First-principles data

| Compound | Symmetry | Case | Theory | Remark | Result | experimental value |
|---|---|---|---|---|---|---|
| IrRuPt2O8 | Immm | - | HSE06 | doubtful | formation energy per atom -0.73 eV atom⁻¹ | - |
| CdHg2S3 | No. 44 | - | r²SCAN | - | harmonic mean of the directional hole effective masses 0.124 m0 | - |
| CdF6Tl2Zn | No. 123 | (001)-plane biaxial strain: +2.4% | optB88-vdW | - | volume per atom 16.4 Å³/atom | - |
| BiLaNi | No. 216 | - | WC | - | electron effective mass m* 0.47 m0 | - |
| BiO12Y6 | No. 148 | (11-20)-plane biaxial strain: -3% | HSE06 | - | volume per atom 13.4 Å³/atom | - |
| C3Hf2NNb2 | No. 47 | - | PBEsol | - | bulk modulus B 283 GPa | - |
| AgI6InNaY | No. 146 | (0001) in-plane biaxial strain of +2%, no out-of-plane cell relaxation | PET-MAD-S 1.6 (machine-learned potential) | - | strain energy Es 3.648 meV per atom; average in-plane stress (tensile positive) 0.700 GPa | - |
| MgO3Si | No. 155 | - | mBJ | - | electron effective mass m* 0.44 m0 | - |
| H6MgNaRh | No. 216 | - | PBEsol | - | formation energy per atom -0.37 eV atom⁻¹ | - |
| CsRb2TlCl6 | R3 | - | r²SCAN | without LO-TO splitting | highest Γ-point phonon frequency 247 cm^-1 | - |
| Cs3FO4Te | No. 215 | (111)-plane biaxial strain: -1.5% | PBEsol | - | strain energy Es 1.585 meV per atom; average in-plane stress (tensile positive) -0.681 GPa | - |
| InGaO3 | Cmc21 | - | r²SCAN+D3(BJ) | - | volumetric mass density 6.268 g/cc; mean nearest-neighbor separation 1.909 Å; lattice parameter a 3.259 Å; length of lattice vector b 14.71 Å; unit-cell parameter c 5.140 Å; Ga–neighbour distance averaged over the 4 closest atoms 1.869 Å | - |
| Hg2MgS6Zn3 | No. 156 | - | GW (G₀W₀@HSE06) | - | theoretical band gap 2.16 eV | - |
| CdCs3H5 | No. 140 | - | PBEsol+SOC | - | theoretical band gap 2.47 eV | - |
| SrAg2PbCl6 | R-3 | -0.75% uniaxial strain along [1-100] | r²SCAN | - | theoretical Eg (direct) 3.904 eV | - |
| Ge2Si4Ta3 | No. 21 | - | HSE06 | - | density of states within about 0.2 eV of the Fermi energy 0.290 states/eV per atom | - |
| tungstenite (S2W) | No. 194 | +2% uniaxial deformation along [1-100] | r²SCAN+D3(BJ) | - | strain energy Es 5.147 meV per atom; uniaxial stress (+ tensile, − compressive) 4.597 GPa | - |
| F6FrOs | No. 166 | - | r²SCAN+D3(BJ)-ATM | doubtful | electron effective mass m* 5.64 m0 | - |
| FeMnNi4Pt4 | No. 10 | - | PBEsol | not the ground state | volume per atom 12.9 Å³/atom | - |
| In6Te3SeS2 | P1 | - | r²SCAN+D3(BJ) | - | electron effective mass m* 0.22 m0 | - |
| β-AuSe | - | +1% uniaxial deformation along [001] | r²SCAN+D3(BJ) | - | lattice parameter a 8.288 Å; length of lattice vector b 3.681 Å; unit-cell parameter c 6.418 Å; volumetric mass density 9.729 g/cc; mean nearest-neighbor separation 2.447 Å; smallest first-neighbour distance of selenium 2.430 Å | AuSe (C2/m): a = 8.363 Å (powder X-ray diffraction, on the paper's own axes) |
| Ba2AuAs | R-3m | - | r²SCAN | - | volume per atom 37.9 Å³/atom | - |
| CsSe2Y | No. 160 | - | SCAN | - | harmonic mean of the directional hole effective masses 0.573 m0 | - |
| F3KLi2 | No. 139 | - | r²SCAN+D3(BJ) | - | harmonic mean of the directional hole effective masses 2.094 m0 | - |
| AsISr2 | No. 166 | -1.5% uniaxial deformation along [1-100] | HSE06 | - | lattice parameter a 4.570 Å; unit-cell parameter c 23.70 Å; volumetric mass density 4.343 g/cc; mean nearest-neighbor separation 3.186 Å; smallest first-neighbour distance of iodine 3.554 Å; largest I–ligand distance in the first coordination shell 3.576 Å | - |
| HfZrSn2O8 | C2 | - | PBEsol | - | formation energy per atom -2.58 eV atom⁻¹ | - |
| NbS | No. 187 | (10-10) in-plane biaxial strain of +2%, no out-of-plane cell relaxation | HSE06 | - | lowest optical phonon frequency at Γ (imaginary shown as negative) 345.9 cm^-1 | - |
| Mg4NbO5 | No. 87 | - | PBEsol | - | volume per atom 9.8 Å³/atom | - |
| Cu3Zn | No. 139 | - | vdW-DF-C09 | - | volume per atom 11.7 Å³/atom | - |
| Al2NiPdTa2 | No. 12 | - | SevenNet-l3i5 (machine-learned potential) | - | bulk modulus B 182 GPa | - |
| double perovskite AgBr6Cs2Sb | - | - | GW (G₀W₀@r²SCAN) | - | theoretical band gap 2.00 eV | band gap 1.64 eV (double perovskite, indirect) |
| AlBAs2 | P-4m2 | -3% biaxial strain in the (100) plane, other dimensions held | HSE06 | - | theoretical Eg (direct) 0.873 eV | - |